DFT results

We ran PET-OMat-S (machine-learned potential) on neutral germanium on the silicon site (site 1 of 3) in SnSiGe$_{2}$ in P1 (24-atom cell, μ$_{i}$ = μ$_{i}$(pure element)) and found that its E$_{f}$ is -0.07 eV.
We ran vdW-DF2 on a silver atom occupying a zinc lattice site (site 2 of 3) in 6H-ZnS (on 1 of 18 sublattice sites) and found that its calculated largest gap near E$_{F}$ is 1.901 eV and its calculated gap between the highest occupied and lowest unoccupied levels is 0.000 eV. Experimentally, undoped ZnS (6H, P63mc) has a band gap of 3.84 eV.
We ran PBE on Co$_{2}$GeSi in P2$_{1}$ (remark: doubtful: it includes the strain energy of another functional's geometry) and found that its heat of formation is -0.36 eV per atom.
When zinc-blende InSb in F-43m is calculated with r²SCAN+rVV10, the calculated band gap E$_{g}$ is 0.18 eV. In experiments on it, the band gap is 0.17 eV (298 K, direct).
We ran HSE06@PBE on diaspore-type HGaO$_{2}$ and found that its calculated E$_{g}$^dir is 5.381 eV. When HGaO2 (Pnma) is measured, the band gap is 4.9 eV (nanostructure, UV-vis absorption).
When a substitutional arsenic dopant (site 2 of 2) in R8 Si (6.25% As substitution) is calculated with PBEsol, the calculated gap between the highest occupied and lowest unoccupied levels is 0.000 eV.
We ran PBE on a bismuth atom occupying a silicon lattice site (site 2 of 4) in Ti$_{2}$PtNiSi$_{4}$ in Pm (12.5% Bi substitution) and found that its electronic density of states near the Fermi level (within about 0.4 eV) is 0.635 states/eV per atom.
We ran PBEsol on a neutral H vacancy in Mg3NH3 in Pm-3m (56-atom cell) and found that its maximum atom-resolved spin moment is 0.023 μB.
When a (0001)-oriented film of Mg$_{3}$Cd (ca. 10 Å thick, outermost cadmium exchanged for lead) is calculated with optB86b-vdW, the workfunction is 3.82 eV.
When a (001)-oriented AuGa surface in Pnma (thickness t = 6.3 Å) is calculated with PBEsol, the workfunction is 4.18 eV.
We ran WC on a (110)-oriented B1 PbSe surface (thickness t = 8.8 Å) and found that its calculated E$_{g}$^dir is 1.174 eV. Experiment gives bulk PbSe (rocksalt, Fm-3m) a smallest direct gap of 0.29 eV (300 K, direct).
When the (001) facet of low cristobalite (SiO$_{2}$) (thickness t = 15.5 Å) is calculated with r2SCAN, the E$_{vac}$ − E$_{VBM}$ is 8.21 eV. In the lab, SiO2 (amorphous) shows an ionisation energy of 9.4 eV.
We ran PBEsol on an aluminum atom occupying a silicon lattice site (site 1 of 4) in GeSi$_{2}$N$_{4}$ in Pm (on 1 of 12 sublattice sites) and found that its a-axis lattice constant is 7.767 Å, its unit cell dimension b is 2.973 Å, its cell length c is 7.797 Å, its mean distance between the dopant and its 4 nearest neighbours is 1.851 Å and its atomic volume change ΔΩ/Ω$_{0}$ is 1.102 %.
We ran revPBE on a neutral native indium interstitial in In$_{2}$PAs in P-4m2 (32-atom cell, μ$_{i}$ = μ$_{i}$(pure element)) (remark: doubtful: it includes the strain energy of another functional's geometry) and found that its E$_{f}$ is 3.00 eV.
When HfTi$_{3}$Si$_{4}$ in Pmmm is calculated with PET-OMat-S (machine-learned potential), the volume per atom is 15.5 A^3/atom.
When a (010)-oriented Hf$_{2}$W$_{2}$N$_{5}$ surface in C2/m (thickness t = 4.3 Å) is calculated with rev-vdW-DF2 (remark: doubtful: it includes the strain energy of another functional's geometry), the surface energy is 1.63 J m⁻².
We ran PBEsol on a (001)-oriented S-phase MgCuAl$_{2}$ surface (thickness t = 10.6 Å) and found that its mean nearest-neighbour (NN) spacing is 2.518 Å, its film thickness (nucleus to nucleus) is 9.726 Å and its minimum interatomic distance is 2.457 Å.
We ran SevenNet-l3i5 (machine-learned potential) on CrCS in Pmn21 (remark: doubtful: it relaxed to a cell whose proportions differ from the given one's by over 8%) and found that its volume per atom is 11.2 A^3/atom.
We ran r2SCAN on Ge$_{5}$C in P3m1 and found that its a-axis lattice constant is 3.780 Å and its cell length c is 9.321 Å.
When a (100)-oriented ZrTiGeSi$_{3}$ surface in C2 (thickness t = 8.7 Å) is calculated with PBE, the mean nearest-neighbour (NN) spacing is 2.544 Å, the film thickness (nucleus to nucleus) is 6.890 Å and the minimum interatomic distance is 2.415 Å.
When CuInSe2 in R3m is calculated with PET-MAD-S 1.6 (machine-learned potential), the lowest zone-center optical phonon frequency (negative if imaginary) is 34.10 1/cm.
We ran PET-MAD-S 1.6+D3(BJ) (machine-learned potential) on the (100) surface of Ga2AlAsSb2 in Imm2 (4.3 Å film) and found that its surface energy is 0.65 J m⁻².
When a (11-20)-oriented Cs$_{2}$O surface in R-3m (thickness t = 8.5 Å) is calculated with LDA, the calculated band gap E$_{g}$ is 0.61 eV. Measurements on Cs2O (R-3m) find a band gap of 2.1 eV (n-type, approximate).
When ScInAlGaO6 in R3 is calculated with MACE-MPA-0 (machine-learned potential), the modulus of rigidity (Hill average) is 83.10 GPa, the modulus of elasticity (Hill average) is 216.5 GPa, the second-order elastic constant C$_{11}$ is 314.5 GPa, the second-order elastic constant C$_{12}$ is 142.7 GPa, the second-order elastic constant C$_{13}$ is 111.0 GPa and the second-order elastic constant C$_{33}$ is 293.1 GPa.
When a neutral copper vacancy in CuZnO$_{2}$ in P3m1 (36-atom cell, μ$_{i}$ = μ$_{i}$(pure element)) is calculated with MACE-MPA-0 (machine-learned potential), the E$_{f}$ is 1.55 eV.
When a (101)-oriented rutile GeO$_{2}$ surface in P4$_{2}$/mnm (thickness t = 7.2 Å) is calculated with LDA, the E$_{vac}$ − E$_{VBM}$ is 7.77 eV.
We ran PET-OMAD-S (machine-learned potential) on InAlNSb in P3m1 and found that its volume per atom is 21.4 A^3/atom.
We ran PBEsol on Li2AgP in P63/mmc and found that its volume per atom is 15.4 A^3/atom.
When a neutral oxygen interstitial defect in TaC in I4/mmm (-1.6% biaxial (001) strain, 32-atom supercell, C-rich conditions) is calculated with SevenNet-0 (machine-learned potential), the E$_{f}$ is 0.97 eV.
We ran WC on a (10-10)-oriented HfTa$_{2}$C$_{3}$ surface in P-3m1 (thickness t = 8.3 Å) (remark: doubtful: it includes the strain energy of another functional's geometry) and found that its surface energy is 4.13 J m⁻².
When a (010)-oriented Cu$_{2}$NiSn surface in P2$_{1}$/m (thickness t = 8.6 Å) is calculated with SevenNet-0 (machine-learned potential), the surface energy is 0.91 J m⁻².
We ran r²SCAN+rVV10 on reidite (ZrSiO$_{4}$) in I4$_{1}$/a and found that its calculated E$_{g}$^dir is 4.842 eV.